Calculated properties

* WO3 (Cmcm): r2SCAN+D4 enthalpy of formation -2.26 eV/atom; vs expt.: WO3 (P21/c): formation enthalpy -2.184 eV/atom
* Ga1 Ni3 Si1 Zn1 (P-6m2, hexagonal): r2SCAN enthalpy of formation -0.33 eV/atom